Simulation summary

formula, space group, system, method, remark, result, observed
IrCo₂Cu₂Al₁₀, P4mm, +2% biaxial strain parallel to (001), DFT-PBEsol, -, lattice parameter a 4.257 Å; unit-cell parameter c 13.26 Å; crystal density 4.887 g cm⁻³; average nearest-neighbour interatomic distance 2.490 Å; shortest center-to-vertex distance in the Cu coordination polyhedron 2.507 Å; maximum first-shell Cu–neighbour separation r_max 2.709 Å, -
TaCrMoC3, P3m1, +1% biaxial strain in the (0001) plane, DFT-PBE, -, lattice parameter a 3.124 Å; unit-cell parameter c 7.282 Å; crystal density 9.845 g cm⁻³; average nearest-neighbour interatomic distance 2.153 Å; shortest center-to-vertex distance in the Mo coordination polyhedron 2.190 Å; maximum first-shell Mo–neighbour separation r_max 2.205 Å, -
rutile GeO₂, P4₂/mnm, -3% biaxial strain parallel to (001), DFT-PBE, -, lattice parameter a 4.352 Å; unit-cell parameter c 2.968 Å; crystal density 6.183 g cm⁻³; average nearest-neighbour interatomic distance 1.878 Å; shortest center-to-vertex distance in the Ge coordination polyhedron 1.878 Å; maximum first-shell Ge–neighbour separation r_max 1.908 Å, "unstrained GeO2 (P42/mnm): a = 4.407, c = 2.862 Å (diffraction); unstrained GeO2 (rutile structure, P42/mnm): density 6.279 g/cm³ (298 K)"
Hf₃Nb₄C₃N₄, Cm, uniaxially strained by +0.5% along [010], DFT-r2SCAN, -, lattice parameter a 10.55 Å; lattice constant b 3.208 Å; unit-cell parameter c 9.491 Å; crystal density 10.38 g cm⁻³; average nearest-neighbour interatomic distance 2.210 Å; shortest center-to-vertex distance in the N coordination polyhedron 2.172 Å, -
SiC, R3m, at 6 GPa, DFT-PBEsol, -, lattice parameter a 2.827 Å; unit-cell parameter c 35.12 Å; crystal density 3.287 g cm⁻³; average nearest-neighbour interatomic distance 1.793 Å; shortest center-to-vertex distance in the C coordination polyhedron 1.514 Å; maximum first-shell C–neighbour separation r_max 1.880 Å, SiC (phase not stated) at ambient pressure: density 3.18 g/cm³ (fibre)
TiSTe, -, "2D sheet, in-plane uniaxial ε = +0.75%, ⊥ shortest lattice translation", DFT-PBEsol, -, lattice parameter a 3.408 Å; lattice constant b 6.133 Å; average nearest-neighbour interatomic distance 2.517 Å; height difference Δz between the highest and lowest atoms 3.763 Å; shortest center-to-vertex distance in the Ti coordination polyhedron 2.403 Å; maximum first-shell Ti–neighbour separation r_max 2.412 Å, -
B20 CoGe, -, -, DFT-r2SCAN, -, lattice parameter a 4.579 Å; crystal density 9.104 g cm⁻³; average nearest-neighbour interatomic distance 2.356 Å; shortest center-to-vertex distance in the Co coordination polyhedron 2.356 Å; maximum first-shell Co–neighbour separation r_max 2.808 Å, "a = 4.631 Å (B20 (FeSi type), X-ray powder diffraction); CoGe (Ni3Sn4 type, C2/m): density 8.24 g/cm³ (pycnometric)"
hexagonal diamond Si, P6₃/mmc, +4.5% biaxial strain parallel to (0001), DFT-PBEsol, -, lattice parameter a 3.996 Å; unit-cell parameter c 6.237 Å; crystal density 2.163 g cm⁻³; average nearest-neighbour interatomic distance 2.377 Å; shortest center-to-vertex distance in the Si coordination polyhedron 2.377 Å; maximum first-shell Si–neighbour separation r_max 2.423 Å, "unstrained Si (Fd-3m): density 2.33 g/cm³ (bulk); unstrained Si (δ-Si, α-La type, P63/mmc): a = 3.8, c = 6.28 Å (decompressed from β-Si)"
Ti₆GaBSb, P-6, uniaxially strained by +1% along [0001], DFT-PBE, -, lattice parameter a 6.984 Å; unit-cell parameter c 3.440 Å; crystal density 5.594 g cm⁻³; average nearest-neighbour interatomic distance 2.547 Å; shortest center-to-vertex distance in the Ga coordination polyhedron 2.740 Å; maximum first-shell Ga–neighbour separation r_max 2.745 Å, -
MgSbF₅, P2₁/c, +1.6% biaxial strain parallel to (010), DFT-PBE, -, lattice parameter a 5.733 Å; lattice constant b 10.05 Å; unit-cell parameter c 8.253 Å; crystal density 3.883 g cm⁻³; average nearest-neighbour interatomic distance 2.010 Å; shortest center-to-vertex distance in the Sb coordination polyhedron 2.026 Å, -
ordered Ta₀.₅Nb₀.₅N, Imm2, -, DFT-r2SCAN, -, lattice parameter a 2.945 Å; lattice constant b 11.52 Å; unit-cell parameter c 5.101 Å; crystal density 11.59 g cm⁻³; average nearest-neighbour interatomic distance 2.220 Å, -
Sc₂InGaO₆, P-6m2, -, DFT-PBEsol, -, lattice parameter a 3.407 Å; unit-cell parameter c 11.86 Å; crystal density 5.160 g cm⁻³; average nearest-neighbour interatomic distance 2.029 Å, -
Ni₃Cu₃Sn₂, R-3m, -, DFT-PBE, -, lattice parameter a 4.269 Å; unit-cell parameter c 20.96 Å; crystal density 9.096 g cm⁻³; average nearest-neighbour interatomic distance 2.558 Å, -
InGaAsSb, Pmm2, -, DFT-PBE, -, lattice parameter a 4.361 Å; lattice constant b 4.393 Å; unit-cell parameter c 6.232 Å; crystal density 5.302 g cm⁻³; average nearest-neighbour interatomic distance 2.627 Å, -
NiPS₃, C2/m, -, PBE+D3(BJ), -, lattice parameter a 5.748 Å; lattice constant b 9.960 Å; unit-cell parameter c 6.446 Å; crystal density 3.498 g cm⁻³; average nearest-neighbour interatomic distance 2.112 Å; angle β between the conventional lattice vectors a and c 107.1 °, "a = 5.816, b = 10.074, c = 6.621 Å (monoclinic layered, single crystal, 293 K, single-crystal XRD, on the paper's own axes)"
HFeO₂, Pmn2₁, -, DFT-PBEsol, -, lattice parameter a 2.778 Å; lattice constant b 4.203 Å; unit-cell parameter c 4.694 Å; crystal density 5.385 g cm⁻³; average nearest-neighbour interatomic distance 1.353 Å, "HFeO2 (goethite, Pnma): density 4.37 g/cm³"
ordered W₀.₈₇₅Mo₀.₁₂₅, P-4m2, uniaxially strained by -1.5% along [110], DFT-r2SCAN, -, lattice parameter a 5.047 Å; unit-cell parameter c 5.052 Å; crystal density 17.85 g cm⁻³; average nearest-neighbour interatomic distance 2.591 Å; shortest center-to-vertex distance in the W coordination polyhedron 2.523 Å; maximum first-shell W–neighbour separation r_max 3.116 Å, -
ordered Ga₀.₅Al₀.₅P, P3m1, uniaxially strained by -1% along [11-20], DFT-PBEsol, -, lattice parameter a 3.847 Å; unit-cell parameter c 6.343 Å; crystal density 3.262 g cm⁻³; average nearest-neighbour interatomic distance 2.352 Å; shortest center-to-vertex distance in the Ga coordination polyhedron 2.353 Å; maximum first-shell Ga–neighbour separation r_max 2.363 Å, -
skutterudite FeSb₃, -, -, DFT-PBEsol, -, lattice parameter a 9.045 Å; crystal density 7.559 g cm⁻³; average nearest-neighbour interatomic distance 2.511 Å; shortest center-to-vertex distance in the Sb coordination polyhedron 2.511 Å; maximum first-shell Sb–neighbour separation r_max 2.511 Å, a = 9.212 Å (skutterudite)
NiCuIn, P3m1, external pressure of 5 GPa, DFT-PBEsol, -, lattice parameter a 4.225 Å; unit-cell parameter c 10.45 Å; crystal density 9.742 g cm⁻³; average nearest-neighbour interatomic distance 2.533 Å; shortest center-to-vertex distance in the Cu coordination polyhedron 2.556 Å; maximum first-shell Cu–neighbour separation r_max 3.048 Å, -
Cu₂CdSnO₄, C2/m, -2.4% biaxial strain parallel to (100), DFT-PBEsol, -, lattice parameter a 11.90 Å; lattice constant b 3.180 Å; unit-cell parameter c 5.770 Å; crystal density 6.510 g cm⁻³; average nearest-neighbour interatomic distance 1.911 Å; shortest center-to-vertex distance in the Sn coordination polyhedron 2.039 Å, -
ZrSnSe₂Te₂, -, "2D sheet, uniaxial strain of +1.2% parallel to the shortest primitive vector", DFT-PBEsol, -, lattice parameter a 3.850 Å; lattice constant b 6.923 Å; average nearest-neighbour interatomic distance 2.778 Å; height difference Δz between the highest and lowest atoms 3.663 Å; shortest center-to-vertex distance in the Sn coordination polyhedron 2.799 Å; maximum first-shell Sn–neighbour separation r_max 2.908 Å, -
BaPd₂PSb, P4mm, -, DFT-PBE, -, lattice parameter a 4.408 Å; unit-cell parameter c 6.141 Å; crystal density 6.999 g cm⁻³; average nearest-neighbour interatomic distance 2.706 Å; shortest center-to-vertex distance in the Sb coordination polyhedron 2.718 Å; maximum first-shell Sb–neighbour separation r_max 2.757 Å, -
ordered HgS₀.₅Se₀.₅, P3m1, -1.2% biaxial strain parallel to (0001), DFT-PBEsol, -, lattice parameter a 4.203 Å; unit-cell parameter c 7.041 Å; crystal density 7.896 g cm⁻³; average nearest-neighbour interatomic distance 2.568 Å; shortest center-to-vertex distance in the S coordination polyhedron 2.539 Å; maximum first-shell S–neighbour separation r_max 2.563 Å, -
Mn₅O₈, C2/m, +1% biaxial strain parallel to (001), DFT-PBEsol, doubtful: this method may have relaxed the cell to another structure than the given one, lattice parameter a 9.661 Å; lattice constant b 5.715 Å; unit-cell parameter c 4.830 Å; crystal density 5.091 g cm⁻³; average nearest-neighbour interatomic distance 1.888 Å; shortest center-to-vertex distance in the Mn coordination polyhedron 1.866 Å, "Mn5O8 (C2/m): a = 10.325 Å (9 K, neutron powder diffraction, on the paper's own axes); unstrained Mn5O8 (monoclinic, C2/m): density 4.85 g/cm³ (293 K)"
BAlAsSb, P3m1, at 4 GPa, DFT-PBEsol, -, lattice parameter a 3.758 Å; unit-cell parameter c 25.58 Å; crystal density 4.979 g cm⁻³; average nearest-neighbour interatomic distance 2.281 Å, -
KSn₃P₃, Pnma, uniaxially strained by -3.6% along [010], DFT-PBE, -, lattice parameter a 10.62 Å; lattice constant b 3.862 Å; unit-cell parameter c 19.97 Å; crystal density 3.957 g cm⁻³; average nearest-neighbour interatomic distance 2.669 Å; shortest center-to-vertex distance in the K coordination polyhedron 3.315 Å, -
Mn₂CoNiP₂, P2₁/m, -, DFT-PBEsol, -, lattice parameter a 5.779 Å; lattice constant b 3.410 Å; unit-cell parameter c 6.618 Å; crystal density 7.370 g cm⁻³; average nearest-neighbour interatomic distance 2.219 Å; angle β between the conventional lattice vectors a and c 90.44 °, -
Te, P3121, -, DFT-r2SCAN, -, lattice parameter a 4.602 Å; unit-cell parameter c 5.911 Å; crystal density 5.863 g cm⁻³; average nearest-neighbour interatomic distance 2.834 Å, "a = 4.456, c = 5.927 Å (A8, 298 K), density 6.24 g/cm³ (hexagonal-rhombohedral, metallic)"
ε-Ag₂V₄O₁₁, C2/m, uniaxially strained by +1.5% along [001], DFT-PBE, -, lattice parameter a 15.62 Å; lattice constant b 3.543 Å; unit-cell parameter c 9.717 Å; crystal density 4.620 g cm⁻³; average nearest-neighbour interatomic distance 1.795 Å; shortest center-to-vertex distance in the Ag coordination polyhedron 2.330 Å, "Ag2V4O11 (C2/m): a = 15.48, b = 3.582, c = 9.537 Å (on the paper's own axes)"
HfTiNbN₃, I4mm, -1.5% biaxial strain parallel to (110), DFT-PBEsol, -, lattice parameter a 3.079 Å; unit-cell parameter c 12.97 Å; crystal density 9.759 g cm⁻³; average nearest-neighbour interatomic distance 2.101 Å; shortest center-to-vertex distance in the Ti coordination polyhedron 2.071 Å; maximum first-shell Ti–neighbour separation r_max 2.211 Å, -
ordered Si₂.₇₅Ge₀.₂₅N₄, P1, uniaxially strained by +1% along [001], DFT-r2SCAN, -, lattice parameter a 5.635 Å; lattice constant b 7.783 Å; unit-cell parameter c 7.861 Å; crystal density 3.377 g cm⁻³; average nearest-neighbour interatomic distance 1.732 Å; shortest center-to-vertex distance in the N coordination polyhedron 1.714 Å, -